First-principles data

AlCuNb [I4mm], neutral H interstitial, 27-atom cell | HSE06 | DOS within ~0.4 eV of EF: 0.288 states/eV per atom
Be3Nb [R-3m], W substituting for Nb (16-fold site), 1 in 12 | PBEsol (remark: doubtful: the average over energy may be far from the value at the Fermi level itself, and can even change the other way) | DOS within ~0.4 eV of EF: 0.315 states/eV per atom
RuSZr6 [P-1] | PBEsol | DOS within ~0.4 eV of EF: 0.763 states/eV per atom
IrNZr3 [Cmcm], neutral Zr-on-Ir antisite defect, 30-atom cell | r2SCAN+SOC | DOS within ~0.4 eV of EF: 0.590 states/eV per atom
As4BGa2In [R3m], Hg dopant on an In site, 1 in 4 | PBEsol | DOS within ~0.4 eV of EF: 0.096 states/eV per atom
AuHf4Rh [P4/mmm], Y dopant on a Hf site (13-fold site), 1 in 16 | optPBE-vdW | DOS within ~0.4 eV of EF: 0.704 states/eV per atom
Mn3Sn [P63/mmc] | OFR2 | DOS within ~0.4 eV of EF: 0.884 states/eV per atom | spin polarization near the Fermi level: 11.02 % | maximum local spin moment: 1.778 μ_B [lab value: ordered moment 3 μB (for Mn, by neutron diffraction)]
TiVMo2N4 [P3m1] | HSE06 | DOS within ~0.4 eV of EF: 0.382 states/eV per atom
Ta3Mo2 [I4/mmm], neutral Mo vacancy, 25-atom cell | BLYP | DOS within ~0.4 eV of EF: 0.893 states/eV per atom
CaMg2Pd9 [P4/mmm], In substituting for Mg, 1 in 4 | PBEsol | DOS within ~0.4 eV of EF: 0.822 states/eV per atom
Sn5Ge5Si2 [Cm] | r²SCAN | DOS within ~0.4 eV of EF: 0.064 states/eV per atom
K3O9ScTa2 [P-3m1], W dopant on a Ta site, 25% W | WC | DOS within ~0.4 eV of EF: 0.478 states/eV per atom
C5Ta2W3 [Cm] | MN15-L | DOS within ~0.4 eV of EF: 0.473 states/eV per atom
Nb3Si2 [P4/mbm], As dopant on a Si site, 1 in 12 | r2SCAN+SOC | DOS within ~0.4 eV of EF: 0.558 states/eV per atom
Mo4V5 [I4/mmm], neutral N interstitial, 27-atom cell | PBEsol | DOS within ~0.4 eV of EF: 0.753 states/eV per atom
Cr2NiTe4 [I41/amd], Ge dopant on a Cr site, 1 in 8 | v2-sregTM | DOS within ~0.4 eV of EF: 0.520 states/eV per atom | spin polarization near the Fermi level: 22.20 % | net spin magnetic moment per cell: 16.43 μ_B | maximum local spin moment: 2.875 μ_B
CaMn4Si4Zr [P4/mmm] | r²SCAN | DOS within ~0.4 eV of EF: 0.466 states/eV per atom | spin polarization near the Fermi level: -30.15 % | maximum local spin moment: 2.482 μ_B
CGe6Si6Sn [P1], neutral Ge vacancy (site 6 of 6), 28-atom cell | PBEsol (remark: doubtful: it relaxed to a cell whose proportions differ from the given one's by over 8%) | DOS within ~0.4 eV of EF: 0.211 states/eV per atom
IrNb2Ta2 [Fmmm] | r2SCAN+rVV10+SOC | DOS within ~0.4 eV of EF: 0.648 states/eV per atom
TiAuZnGa [Pmmm] | LDA | DOS within ~0.4 eV of EF: 0.610 states/eV per atom
GaPtV6 [Pm-3], Al dopant on a Ga site, 1 in 4 | r2SCAN+SOC | DOS within ~0.4 eV of EF: 1.098 states/eV per atom
Pt4PdAu [P4/mmm], neutral Pt-on-Au antisite, 24-atom cell | r²SCAN | DOS within ~0.4 eV of EF: 1.326 states/eV per atom
Rb2KPdF6 [I4/m], neutral Rb vacancy, 30-atom cell | HSE06 | DOS within ~0.4 eV of EF: 0.286 states/eV per atom
AuIn4Pd7 [Cm], middle pair | PBEsol | DOS within ~0.4 eV of EF: 0.345 states/eV per atom
ordered LaRuSn0.25Ge0.25Si0.5 [I4mm] | HSE06 | DOS within ~0.4 eV of EF: 0.578 states/eV per atom | GH: 41.01 GPa | polycrystalline Young's modulus (Hill): 103.2 GPa | highest Γ-point phonon frequency of the simulation cell: 341.9 cm-1 | La2Ru2GeSi–La2Ru2SnSi mixing energy (P4mm endmembers as reference): 9.015 meV per atom | isotropic Poisson ratio (VRH): 0.258
LaRhPd2Al4 [R-3m], neutral Al-on-Rh antisite, 32-atom cell | HSEsol | DOS within ~0.4 eV of EF: 0.365 states/eV per atom
Al5Co2 [P63/mmc], Ir dopant on a Co site (12-fold site), 1 in 8 | PBEsol | DOS within ~0.4 eV of EF: 0.273 states/eV per atom
ordered Zr0.5Ti0.5NbN2 [P3m1], P dopant on a N site (next to 3 Nb and 3 Ti), 1 in 16 | PBEsol | DOS within ~0.4 eV of EF: 0.346 states/eV per atom
Ag2Cu2O3 [Fddd], P dopant on an O site (next to 4 Cu), 1 in 12 | PBEsol | DOS within ~0.4 eV of EF: 0.323 states/eV per atom | net spin magnetic moment per cell: 0.000 μ_B | maximum local spin moment: 0.000 μ_B
Zr2CoGa [P21/m] | rMS-RPBEl | DOS within ~0.4 eV of EF: 0.819 states/eV per atom
NTa [P-62m], Ag dopant on a Ta site (3-fold site), 5.56% Ag | MS-B86bl | DOS within ~0.4 eV of EF: 0.198 states/eV per atom
GaNi9Sr2 [Cmmm], Al dopant on a Ga site, 1 in 4 | PBEsol | DOS within ~0.4 eV of EF: 1.341 states/eV per atom | spin polarization near the Fermi level: -20.01 % | net spin magnetic moment per cell: 6.143 μ_B | maximum local spin moment: 0.333 μ_B